Computed values

## MgCdZn2S4 [Amm2, No. 38]
DFT-r2SCAN results
cell volume per atom: 22 Å^3/atom

## FeCo4Zn3 [P4/mmm, No. 123]
DFT-PBEsol results
cell volume per atom: 11 Å^3/atom

## AlBAs2 [R3m, No. 160], -2% biaxial strain in the (0001) plane
PET-MAD-S 1.6+D3(BJ) (machine-learned potential) results
cell volume per atom: 17 Å^3/atom

## Cd2ZnSTe2 [Imm2, No. 44]
DFT-r2SCAN results
cell volume per atom: 29 Å^3/atom

## Ti3NbC2 [R-3m, No. 166]
DFT-r2SCAN results
cell volume per atom: 13 Å^3/atom

## Cd2OTe [P3m1, No. 156], at 1 GPa
PET-MAD-S 1.6 (machine-learned potential) results
cell volume per atom: 24 Å^3/atom

## Mn6SiGe2 [P-62m, No. 189]
DFT-PBEsol results
cell volume per atom: 13 Å^3/atom

## Ba3CaFe2S9 [P3m1, No. 156]
DFT-PBEsol results
remark: not the ground state
cell volume per atom: 22 Å^3/atom

## Ta3WCo2 [Fmm2], +1.5% biaxial strain in the (001) plane
r2SCAN+rVV10 results
cell volume per atom: 15 Å^3/atom

## CaYZn [Cm]
DFT-PBEsol results
remark: doubtful: it relaxed to a cell whose proportions differ from the given one's by over 8%
cell volume per atom: 27 Å^3/atom

## Fr6Se2IBr [P-6m2], -1% biaxial strain in the (0001) plane
DFT-PBEsol results
cell volume per atom: 55 Å^3/atom

## monoclinic Lu2O3 [C2/m]
AM05 results
cell volume per atom: 13 Å^3/atom
experimental value: Lu2O3 (I213): volume = 14.02 Å³/atom (diffraction)

## NiAs-type AlP [P63/mmc]
DFT (LDA) results
cell volume per atom: 16 Å^3/atom

## copper germanium telluride [Imm2, No. 44], -1% biaxial strain in the (010) plane
PET-MAD-S 1.6 (machine-learned potential) results
cell volume per atom: 27 Å^3/atom

## MgY2O4 [Fd-3m, No. 227]
DFT-r2SCAN results
cell volume per atom: 14 Å^3/atom

## MgHg3SeTe3 [R3m, No. 160], -0.8% biaxial strain in the (0001) plane
DFT-r2SCAN results
cell volume per atom: 33 Å^3/atom

## Ag2InSn [Amm2]
DFT-PBEsol results
cell volume per atom: 21 Å^3/atom

## Pb6CdSe7 [I4/mmm, No. 139], +1% biaxial strain in the (110) plane
DFT-r2SCAN results
cell volume per atom: 29 Å^3/atom

## Zr8AgAuIn2 [C2/m, No. 12], +2% biaxial strain in the (001) plane
DFT-r2SCAN results
cell volume per atom: 22 Å^3/atom

## TaRhIr2 [P4/mmm, No. 123]
DFT (LDA) results
cell volume per atom: 14 Å^3/atom

## InAl4P3Bi2 [R3m, No. 160]
PET-OMAD-S (machine-learned potential) results
cell volume per atom: 26 Å^3/atom

## Na3In2GaO6 [P-31m], -2% uniaxial strain along [0001]
DFT-PBEsol results
cell volume per atom: 12 Å^3/atom

## MAX-phase V2GaC, +2.4% uniaxial strain along [11-20]
DFT (LDA) results
cell volume per atom: 11 Å^3/atom

## HgMg3Te4 [Amm2, No. 38], -1% uniaxial strain along [001]
DFT-PBEsol results
cell volume per atom: 34 Å^3/atom